First-principles data

When ZnSe (F-43m) is measured, the shear modulus is 29.1 GPa and the Young's modulus is 70.3 GPa (polycrystal, CVD). At the DFT (PBEsol) level, wurtzite ZnSe shows a shear modulus (Hill average) of 27.96 GPa, a Young's modulus (Hill average) of 73.41 GPa, an elastic constant C11 of 105.2 GPa, an elastic constant C12 of 50.51 GPa and an elastic constant C13 of 38.20 GPa. At the DFT (PBEsol) level, Ba4H4At3Br (I4mm, tetragonal) shows a volume of 28.1 Å³/atom. When Ga2AlN3 (alloy, P63mc) is measured, the band gap is 4.09 eV (film, photoluminescence peak). At the HISS level, Ga2AlN3 (Cmc21, orthorhombic) shows a computed band gap of 4.92 eV. At the PET-MAD-S 1.6+D3(BJ) (machine-learned potential) level, LiTaN2 (I-42d, tetragonal) shows a shear modulus (Hill average) of 43.70 GPa, a Young's modulus (Hill average) of 112.2 GPa, an elastic constant C11 of 111.0 GPa, an elastic constant C12 of 59.18 GPa, an elastic constant C13 of 74.48 GPa and an elastic constant C33 of 162.7 GPa. According to r2SCAN meta-GGA, SrInZn2Ga (Imm2, orthorhombic) has an electron-phonon coupling constant λ of 0.419 and an electrons' mean free path at 300 K of 9.790 nm. According to DFT (PBEsol), Ba2AlNbO6 (Fm-3m, cubic) has a volume of 12.5 Å³/atom. Measurements on Cd (P63/mmc) at ambient pressure find a volume of 21.59 Å³/atom (diffraction). At the HSE06 hybrid DFT level, hcp Cd (at 3 GPa) shows a volume of 21.3 Å³/atom. At the PBEsol+D3(BJ) level, BeCd2Te3 (P3m1, trigonal) shows a computed smallest direct gap of 1.162 eV. Measurements on unstrained Ca2CuO3 (Immm) find a highest zone-centre phonon of 670 cm⁻¹ (powder, FTIR transmission). At the CHGNet 0.3.0 (machine-learned potential) level, Ca2CuO3 (Immm) (+1% biaxial strain in the (100) plane) (remark: without LO-TO splitting) shows a top optical phonon of 548 cm-1. At the HSE06 hybrid DFT level, ThCdNAs (R-3m, rhombohedral) (+0.75% uniaxial strain along [11-20]) shows a computed band gap of 1.06 eV. According to HSE06 hybrid DFT, NaCl-type SnSb has a density of states within about 0.4 eV of the Fermi level of 0.332 states/eV per atom. At the r2SCAN meta-GGA level, La2PtCu (Amm2, orthorhombic) (-3.6% biaxial strain in the (100) plane, other dimensions held) shows a density of states within about 0.2 eV of the Fermi level of 0.862 states/eV per atom, a mean Fermi velocity of 3.990 10⁵ m/s, an energy relative to the unstrained cell of 32.34 meV/atom and a mean in-plane stress, positive in tension of -6.184 GPa. At the HSE06 hybrid DFT level, W2VMo3Cr2 (I4mm, tetragonal) shows a density of states within about 0.4 eV of the Fermi level of 0.404 states/eV per atom, a shear modulus (Hill average) of 134.5 GPa, a Young's modulus (Hill average) of 349.2 GPa, a highest zone-centre vibration of the computed cell of 333.3 cm⁻¹, an energy of mixing from WMo2Cr and WV2Cr in the P4mm structure of -37.43 meV/atom and a Poisson's ratio (Hill average) of 0.298. According to HSE06 hybrid DFT, TaWMo2N4 (Pmm2, orthorhombic) has a computed band gap of 0.00 eV. At the TASK level, Sc2CaSnO6 (R3) shows a hole mass (harmonic mean over directions) of 2.632 m_e. As measured, NaHSe (phase not stated) has a formation enthalpy of -27.8 kcal/mol (298 K). At the HSE06 hybrid DFT level, NaHSe (R-3m, rhombohedral) shows an energy of formation of -0.66 eV/atom. At the HSE06 hybrid DFT level, V4MoAl (P4/mmm, tetragonal) shows a bulk modulus of 194 GPa. According to DFT (PBEsol), BaLaZn4 (P6/mmm, hexagonal) has a volume of 24.2 Å³/atom. At the HSE06 hybrid DFT level, Y2FeZnC (P4/mmm, tetragonal) (+1.2% uniaxial strain along [110]) shows a density of states within about 0.2 eV of the Fermi level of 0.319 states/eV per atom, an energy relative to the unstrained cell of 0.891 meV/atom and a uniaxial stress, positive in tension of 1.382 GPa. At the CAM-B3LYP+SOC level, Ga2NP (P-4m2) shows a volume of 15.4 Å³/atom. At the r2SCAN meta-GGA level, GaInP2 (C2/m, monoclinic) shows a mean distance from In to its 4 nearest neighbours of 2.589 Å. According to PET-MAD-S 1.6 (machine-learned potential), TlGaF4 (P4/mmm, tetragonal) has a shear modulus (Hill average) of 21.20 GPa, a Young's modulus (Hill average) of 57.24 GPa, an elastic constant C11 of 164.0 GPa, an elastic constant C12 of 23.71 GPa, an elastic constant C13 of 27.26 GPa and an elastic constant C33 of 100.1 GPa. At the DFT-LDA level, Pb3Sn2S4Se (R3m) (-0.8% biaxial strain in the (0001) plane) shows a volume of 24.2 Å³/atom. According to DFT (PBEsol), Ga5P2As2Sb (R3m, rhombohedral) (+1% biaxial strain in the (10-10) plane, other dimensions held) has a computed band gap of 0.00 eV.